Computed values

| Formula | Space group | Case | experiment | Functional | Remark | Result |
|---|---|---|---|---|---|---|
| lonsdaleite silicon | - | - | highest zone-centre phonon = 516 cm⁻¹ (4-layer polytype, powder, Raman at room temperature) | SCAN | without LO-TO splitting | ω_max(Γ) 525 cm-1 |
| CdAl₂HfO₆ | P-3m1, #164 | +1.5% biaxial strain in the (0001) plane | - | LDA | - | strain energy Es 3.576 meV/atom; average in-plane stress (σxx + σyy)/2 (tensile > 0) 3.628 GPa |
| CsCdI3 | Pm-3m | - | - | HSE06 | - | calculated minimum direct energy gap 0.972 eV |
| SnSi₅C₃Ge₃ | P3m1, #156 | - | - | PBEsol | - | unit-cell parameter a 3.056 Å; lattice constant c 22.57 Å; crystal density 4.668 g/cm^3; mean nearest-neighbour distance 2.201 Å |
| ordered GeS₀.₂₅Se₀.₇₅ | Pm, #6 | +1.2% uniaxial strain along [100] | - | rVV10 | without LO-TO splitting | ω_max(Γ) 272 cm-1 |
| ZnInAlO₄ | Imma, #74 | -4.5% uniaxial strain along [010] | - | r²SCAN | - | unit-cell parameter a 5.926 Å; lattice parameter b 5.845 Å; lattice constant c 8.764 Å; crystal density 5.933 g/cm^3; mean nearest-neighbour distance 1.965 Å; shortest bond length from O to its first coordination sphere 1.911 Å |
| barium manganite | R3m, #160 | +1.5% biaxial strain in the (0001) plane | - | r²SCAN | - | εzz (z normal to the (0001) plane) -0.553 % |
| zinc-blende cadmium sulphide | - | - | CdS (hexagonal, P63mc): shear modulus = 15 GPa (polycrystal, 293 K), Young's modulus = 42 GPa (293 K, polycrystal average from single-crystal data) | r²SCAN | - | G_Hill 17.02 GPa; VRH-averaged elastic modulus E 46.73 GPa; C11 73.39 GPa; C12 55.16 GPa; C44 25.82 GPa |
| zinc-blende aluminum phosphide | F-43m, #216 | +2.4% uniaxial strain along [110] | - | GFN1-xTB (tight binding) | - | lowest ω_opt(Γ) (< 0 if imaginary) 352.8 cm-1 |
| dhcp copper | - | - | Cu (Fm-3m): volume = 11.79 Å³/atom (293 K, diffraction) | PBE | - | volume 12.0 Å³ per atom |
| ordered Hf₀.₅Zr₀.₅N | P4/mmm, #123 | on the lattice of HfTiN2 | - | PET-OMat-S (machine-learned potential) | - | G_Hill 167.1 GPa; VRH-averaged elastic modulus E 437.8 GPa; C11 591.6 GPa; C12 381.3 GPa; C13 172.2 GPa; C33 820.9 GPa |
| ordered Hf₀.₄Zr₀.₆S₂ | - | atomically thin sheet, -1.2% biaxial strain in its plane | - | PBE | - | lowest ω_opt(Γ) (< 0 if imaginary) 25.07 cm-1 |